* Cd2ZnSSe2 (space group I-4m2, tetragonal): r2SCAN meta-GGA hole mass (harmonic mean over directions) 0.284 m_e, shear modulus (Hill average) 19.74 GPa, Young's modulus (Hill average) 53.26 GPa, elastic constant C11 90.81 GPa, elastic constant C12 32.71 GPa
* InTe (space group Fm-3m), -3.6% biaxial strain in the (001) plane: DFT (PBEsol) (remark: without LO-TO splitting) top optical phonon 129 cm⁻¹
* Al2PSb (space group P-4m2), Pm order with 67% unlike pairs: DFT (PBEsol) density 3.494 g/cm³, mean distance to the nearest neighbour 2.473 Å
* Mg2Cd2CaZnO6 (space group Cm, monoclinic): DFT (PBEsol) (remark: doubtful) mean electronic relative permittivity 4.273, long-wavelength refractive index (mean over directions) 2.067
* zirconium trichloride (ZrCl3) (space group P63/mcm, hexagonal), (0001) plane strained biaxially by +0.8%: DFT-LDA (remark: doubtful: the k-points may have missed a band edge, or a crossing of bands) density of states within about 0.2 eV of the Fermi level 0.339 states/eV per atom
* PbSi4C5 (space group R3m, rhombohedral), (0001) plane strained biaxially by -2.4%: PET-OMat-S (machine-learned potential) (remark: without LO-TO splitting) top optical phonon 914 cm⁻¹
* HfCrSb2 (space group P-3m1), -1% biaxial strain in the (0001) plane: DFT-LDA density of states within about 0.4 eV of the Fermi level 0.554 states/eV per atom, largest spin moment on one atom 2.903 μB, energy relative to the unstrained cell 1.066 meV/atom, mean in-plane stress, positive in tension -0.885 GPa
* potassium cobalt fluoride (KCoF3) (space group P4/mmm, tetragonal), -1% uniaxial strain parallel to [100]: DFT (PBEsol) density of states within about 0.4 eV of the Fermi level 0.686 states/eV per atom, largest spin moment on one atom 2.632 μB, energy relative to the unstrained cell 0.405 meV/atom, uniaxial stress, positive in tension -0.949 GPa [experiment: unstrained KCoF3 (P4/mmm): ordered moment 3.33 μB (powder, for Co, neutron diffraction)]